DFT results

Formula & Symmetry & Case & Theory & Result & expt. \\
\hline
CaPt3B & P-6m2 & neutral N interstitial, 30-atom cell & PBEsol & density of states within about 0.4 eV of the Fermi level 0.304 states/eV per atom & - \\
Cu2Sb-type MnAlGe & - & - & HSEsol & density of states within about 0.4 eV of the Fermi level 0.313 states/eV per atom; spin polarisation near the Fermi level -34.02 %; largest spin moment on one atom 3.473 μB & ordered moment 1.4 μB (powder, for Mn, neutron diffraction) \\